* orthorhombic CsO in Immm, orthorhombic: PBEsol cell volume per atom 25.1 Å³/atom [lab value: volume = 26.11 Å³/atom (diffraction)]
* orthorhombic SiGe in Pmma, orthorhombic: PET-OMat-S (machine-learned potential) cell volume per atom 21.9 Å³/atom
* tetragonal Mo$_{4}$CoPtNi$_{2}$ in P4/mmm, tetragonal: PBEsol cell volume per atom 13.3 Å³/atom
* AlB2-type HfB2 in P6/mmm: PET-OMAD-S (machine-learned potential) cell volume per atom 9.8 Å³/atom [lab value: volume = 9.90 Å³/atom (diffraction)]
* orthorhombic ScBiO$_{2}$S in Cmcm, orthorhombic: MACE-MPA-0 (machine-learned potential) cell volume per atom 16.2 Å³/atom
* hexagonal SnSSe in P6$_{3}$mc, hexagonal: rev-vdW-DF2 cell volume per atom 24.6 Å³/atom
* HfAlN2 in P-3m1: PBE cell volume per atom 10.4 Å³/atom
* trigonal PdTe$_{2}$ in P$\bar{3}$m1, trigonal: SevenNet-0 (machine-learned potential) cell volume per atom 25.6 Å³/atom [lab value: volume = 23.90 Å³/atom (113 K, diffraction)]
* rhombohedral Bi$_{2}$O$_{3}$ in R$\bar{3}$c, rhombohedral: PBEsol cell volume per atom 15.9 Å³/atom [lab value: Bi2O3 (P-421c): volume = 16.88 Å³/atom (diffraction)]
* orthorhombic InS in Pnnm, orthorhombic: PBEsol cell volume per atom 23.1 Å³/atom [lab value: volume = 23.29 Å³/atom (diffraction)]
* orthorhombic NbWO$_{4}$ in Cmmm, orthorhombic: PET-OMAD-S (machine-learned potential) cell volume per atom 11.3 Å³/atom
* monoclinic Al$_{3}$PSbAs in Cm, monoclinic: PET-OMAD-S (machine-learned potential) cell volume per atom 23.9 Å³/atom